| Crystal | Space group | Functional | Remark | Result | measured |
|---|---|---|---|---|---|
| TiPdSi₂ | Pmn2₁, no. 31 | PET-OMAD-S (machine-learned potential) | - | Hill shear modulus 49.95 GPa; isotropic Young's modulus in the Voigt–Reuss–Hill (VRH) scheme 135.5 GPa; Poisson's ratio (Voigt–Reuss–Hill average) 0.356; polycrystalline longitudinal elastic wave velocity vl 6.004 km/s; polycrystalline transverse sound velocity 2.837 km/s; elastic Debye temperature θD 393.6 K | - |
| Sn2Ge4Se3Te3 | Cm | SevenNet-l3i5 (machine-learned potential) | - | Hill shear modulus 13.47 GPa; isotropic Young's modulus in the Voigt–Reuss–Hill (VRH) scheme 35.33 GPa | - |
| Ag₄AlGa₃O₈ | R-3m, no. 166 | SevenNet-l3i5 (machine-learned potential) | - | Hill shear modulus 46.00 GPa; isotropic Young's modulus in the Voigt–Reuss–Hill (VRH) scheme 124.6 GPa; second-order elastic constant C11 221.2 GPa; second-order elastic constant C12 77.70 GPa; second-order elastic constant C13 81.42 GPa; second-order elastic constant C33 401.4 GPa | - |
| ordered In₀.₇₅Ga₀.₂₅P | Amm2, no. 38 | MACE-MPA-0 (machine-learned potential) | - | Hill shear modulus 30.82 GPa; isotropic Young's modulus in the Voigt–Reuss–Hill (VRH) scheme 80.52 GPa; Poisson's ratio (Voigt–Reuss–Hill average) 0.306; Vickers hardness (empirical model) 4.653 GPa; polycrystalline longitudinal elastic wave velocity vl 5.000 km/s; polycrystalline transverse sound velocity 2.641 km/s | - |
| W2Mo2S7Se | P3m1 | SevenNet-0+D3(BJ) (machine-learned potential) | - | Hill shear modulus 27.59 GPa; isotropic Young's modulus in the Voigt–Reuss–Hill (VRH) scheme 71.89 GPa; second-order elastic constant C11 187.3 GPa; second-order elastic constant C12 96.38 GPa; second-order elastic constant C13 13.14 GPa; second-order elastic constant C33 57.76 GPa | - |
| Mo₂WO₉ | P-3m1, no. 164 | PET-OMAD-S (machine-learned potential) | - | Hill shear modulus 117.3 GPa; isotropic Young's modulus in the Voigt–Reuss–Hill (VRH) scheme 299.0 GPa; highest Γ-point phonon frequency of the simulation cell 994.9 1/cm | - |
| ordered Si₀.₅Ge₀.₁Sn₀.₄ | R3m, no. 160 | GFN1-xTB (tight binding) | - | Hill shear modulus 23.47 GPa; isotropic Young's modulus in the Voigt–Reuss–Hill (VRH) scheme 63.04 GPa; second-order elastic constant C11 98.79 GPa; second-order elastic constant C12 49.78 GPa; second-order elastic constant C13 48.07 GPa; second-order elastic constant C33 112.4 GPa | - |
| Al3GaPAs2Sb | Cm | PET-OMat-S (machine-learned potential) | - | Hill shear modulus 36.75 GPa; isotropic Young's modulus in the Voigt–Reuss–Hill (VRH) scheme 92.16 GPa; highest Γ-point phonon frequency of the simulation cell 373.6 1/cm; energy of mixing ΔE_mix (reference states: Ga₄PAs₂Sb and Al₄PAs₂Sb, both in space group P-42m) 0.737 meV atom⁻¹; Poisson's ratio (Voigt–Reuss–Hill average) 0.254; Vickers hardness (empirical model) 5.549 GPa | - |
| Hf₄CN₂ | I-4m2, no. 119 | PET-OMAD-S (machine-learned potential) | - | Hill shear modulus 125.6 GPa; isotropic Young's modulus in the Voigt–Reuss–Hill (VRH) scheme 314.7 GPa; second-order elastic constant C11 414.9 GPa; second-order elastic constant C12 111.6 GPa; second-order elastic constant C13 113.2 GPa; second-order elastic constant C33 403.2 GPa | - |
| Hg₃Zn₃Se₃Te₂S | P31m, no. 157 | Stillinger-Weber (force field) | - | Hill shear modulus 23.56 GPa; isotropic Young's modulus in the Voigt–Reuss–Hill (VRH) scheme 62.63 GPa; highest Γ-point phonon frequency of the simulation cell 407.4 1/cm; energy of mixing ΔE_mix (reference states: HgZnSeTe and HgZnSeS, both in space group P3m1) -6.621 meV atom⁻¹; Poisson's ratio (Voigt–Reuss–Hill average) 0.329; polycrystalline longitudinal elastic wave velocity vl 3.671 km/s | - |
| In2GaPAs2 | P3m1 | PBE | doubtful | Hill shear modulus 28.77 GPa; isotropic Young's modulus in the Voigt–Reuss–Hill (VRH) scheme 73.52 GPa; second-order elastic constant C11 96.41 GPa; second-order elastic constant C12 38.72 GPa; second-order elastic constant C13 28.57 GPa; second-order elastic constant C33 112.1 GPa | - |
| 2H-gallium arsenide | - | PBEsol | - | Hill shear modulus 41.02 GPa; isotropic Young's modulus in the Voigt–Reuss–Hill (VRH) scheme 103.2 GPa; second-order elastic constant C11 131.3 GPa; second-order elastic constant C12 47.23 GPa; second-order elastic constant C13 32.06 GPa; second-order elastic constant C33 152.5 GPa | GaAs (F-43m): shear modulus 46.6 GPa, Young's modulus 119 GPa (single crystal) |